DFT results

Ba3HfO9Ti2 in No. 164 / PBEsol / cell volume per atom 13.1 Å³/atom
brookite TiO2 in Pbca, +5.4% shear strain between [010] and [001] / r2SCAN / computed E_g 2.79 eV; vs measured: unstrained TiO2 (brookite, Pbca): band gap = 3.0 eV
Fe3Ni7Pt2 in No. 47 / rSCAN / electronic density of states near the Fermi level (within about 0.4 eV) 0.652 states/eV per atom / spin polarization near the Fermi level -54.45 % / maximum local spin moment 3.317 μB
CdGa2Li in No. 10 / MACE-MPA-0 (machine-learned potential) / Hill-averaged shear modulus G_H 5.54 GPa / VRH-averaged elastic modulus E 15.84 GPa / polycrystalline Poisson's ratio ν (Hill average) 0.428 / polycrystalline P-wave velocity 2.755 km s⁻¹ / transverse wave speed c_T in a polycrystalline solid 0.977 km s⁻¹ / Debye temperature from elastic wave velocities 125.0 K
Na2SrSnO4 in P-6m2, -0.8% uniaxial strain along [0001] / HSE06@PBE / computed minimum direct energy gap 2.419 eV
CoFeIr2Ti4 in No. 166 / MACE-MPA-0 (machine-learned potential) / Hill-averaged shear modulus G_H 59.28 GPa / VRH-averaged elastic modulus E 160.4 GPa / elastic stiffness c11 277.6 GPa / elastic stiffness c12 145.1 GPa / elastic stiffness c13 126.0 GPa / elastic stiffness c33 290.9 GPa
In2Ni3Sn2 in No. 12 / PBE / average Ni-site bond length (6 nearest neighbors) 2.670 Å
O2SnZn in No. 11 / LDA (remark: doubtful: it includes the strain energy of another functional's geometry) / E_form -1.45 eV/atom
CMn3Sn in No. 221, -2% equibiaxial strain in (001) / LAK / computed E_g 0.00 eV; vs measured: unstrained CMn3Sn (Pm-3m): band gap = 0 eV (a metal, no gap)
RhCu2Al6 in P2/m / r2SCAN / electronic density of states near the Fermi level (within about 0.2 eV) 0.300 states/eV per atom
Ag2CuSn in Pmm2, at 15 GPa / PBE / cell volume per atom 15.8 Å³/atom
SbSe4V in No. 187 / LDA / net spin moment 0.14 Bohr magnetons per atom